First-principles data

[AM05] Ni₃Sn₄ (space group C2/m, monoclinic), ε_biax = -0.5% in the (001) plane: average DOS within approximately ±0.2 eV of the Fermi level = 0.402 states/eV per atom
[LDA] Ga₃AlB₂N₆ (space group Cm, monoclinic): average electron effective mass = 0.40 m_e
[PBE+D3(BJ)] beta-GaS, ε_biax = +1.5% in the (0001) plane: atomic volume = 22.0 Å^3/atom [experiment: unstrained GaS (P63/mmc): volume = 21.57 Å³/atom (diffraction)]
[PET-OMAD-S (machine-learned potential)] YSc₃Sb₄ (space group R3̄m, rhombohedral): ΔHf = -1.04 eV per atom
[PET-MAD-S 1.6 (machine-learned potential)] Cu4Cl3Br (space group P3m1): bulk modulus = 58 GPa
[rSCAN] LaFe₃Si₂ (space group P6/mmm, hexagonal), ε_biax = -2.4% in the (0001) plane: average DOS within approximately ±0.4 eV of the Fermi level = 0.585 states/eV per atom, maximum atom-resolved spin moment = 2.261 μ_B, ⟨σ∥⟩ (tension positive) = -5.685 GPa
[PW91] SrGeS3 (space group R32) (remark: doubtful: it includes the strain energy of another functional's geometry): ΔHf = -0.93 eV per atom
[PBEsol] La₃Sc₃Tl₂C₂ (space group P4̄m2, tetragonal), ε_biax = -1.5% in the (001) plane: relative change in the (001) interplanar spacing = 0.866 %
[LDA] Sr₂FeI₆ (space group Fm3̄m, cubic): computed band gap = 0.39 eV
[r2SCAN] Mg₂CdZnSe₄ (space group P4mm, tetragonal): hole effective mass (harmonic mean over directions) = 0.445 m_e
[optB88-vdW] Co₄Pt₂TiNiAl₈ (space group Imm2, orthorhombic), +3% biaxial (001) strain at constant perpendicular cell length: average DOS within approximately ±0.4 eV of the Fermi level = 0.577 states/eV per atom
[PBE+U] Bi₂In₂Co₂O₉ (space group Pbam, orthorhombic): atomic volume = 14.1 Å^3/atom
[PBEsol] GaAlN₂ (space group P3m1, trigonal), uniaxially strained by -1% along [11̄00]: atomic volume = 10.9 Å^3/atom
[SCAN] La₂RuAlO₆ (space group P4/mmm, tetragonal), at 16 GPa: computed band gap = 0.00 eV
[PBE] CoAu₂InSn (space group P3m1, trigonal): atomic volume = 21.0 Å^3/atom
[PBEsol] Pd₃Co₃GeSi₂ (space group P6̄, hexagonal), moments aligned ferromagnetically: total magnetic moment per atom = 0.23 μB/atom
[PBE] BaSnP2O8 (space group P-3m1) (remark: doubtful: it includes the strain energy of another functional's geometry): ΔHf = -2.30 eV per atom
[PBE] LaF₃ (space group Pnma, orthorhombic), uniaxially strained by -1% along [100] (remark: without LO-TO splitting): highest-frequency Γ mode without LO–TO splitting = 433 cm^-1
[MACE-MPA-0 (machine-learned potential)] TiTaC₂ (space group P4/mmm, tetragonal) (remark: without LO-TO splitting): highest-frequency Γ mode without LO–TO splitting = 588 cm^-1
[WC] Ge3Si (space group P-4m2) (remark: doubtful: the gap is so narrow that the bands may be crossed or inverted): computed band gap = 0.06 eV
[PBE] MgZn₃O₄ (space group Amm2, orthorhombic), uniaxial [100] strain of +2%, laterally clamped: hole effective mass (harmonic mean over directions) = 0.667 m_e
[PBEsol] HfZrTi₂Se₈ (space group C222, orthorhombic), ε_biax = -0.75% in the (010) plane: atomic volume = 23.0 Å^3/atom
[PBEsol] cubic MgPb₂TeO₆, ε_biax = +1.5% in the (001) plane: total energy per atom referenced to zero strain = 4.025 meV per atom, ⟨σ∥⟩ (tension positive) = 3.291 GPa
[r2SCAN] Pt₂Si (space group P6₃/mmc, hexagonal), at 6 GPa: average DOS within approximately ±0.2 eV of the Fermi level = 0.366 states/eV per atom
[PBEsol] NbRhS₄, free-standing 2D crystal: mean distance to the closest neighbouring atom = 2.369 Å, thickness d from the bottommost to the topmost atom = 3.247 Å, a = 3.425 Å, lattice parameter b = 11.23 Å, mean distance d_avg of the 8 nearest atoms from the Nb site = 2.568 Å
[HSEsol] Hf₃S₄Se₂ (space group P3̄m1, trigonal): computed band gap = 1.29 eV
[PBE] V₁₃Co₃ (space group P4/mmm, tetragonal): average DOS within approximately ±0.4 eV of the Fermi level = 1.071 states/eV per atom
[PBE+D3] MgCd (space group P3m1), +4.5% biaxial strain in the (0001) plane (remark: doubtful: the k-mesh, or the interpolation on it, may be too coarse): average DOS within approximately ±0.2 eV of the Fermi level = 0.410 states/eV per atom
[PBEsol] chalcopyrite CuInSe₂: a = 5.767 Å, c lattice constant = 11.61 Å, density = 5.785 g cm⁻³, mean distance to the closest neighbouring atom = 2.452 Å, minimum first-shell coordination distance d_min of Se = 2.396 Å, distance from selenium to the furthest atom in its first coordination sphere = 2.619 Å [experiment: a = 5.789, c = 11.612 Å (chalcopyrite, 298 K), density = 5.77 g/cm³ (chalcopyrite)]
[vdW-DF-cx] PbTi2HfO6 (space group R32): total magnetic moment per atom = 0.15 μB/atom
[PBE] LaSi2TaO8 (space group I-4m2): a = 6.932 Å, c lattice constant = 6.031 Å, density = 5.776 g cm⁻³, mean distance to the closest neighbouring atom = 1.755 Å
[HSE06] LiCuS2 (space group Pnnm): computed Eg^dir = 1.760 eV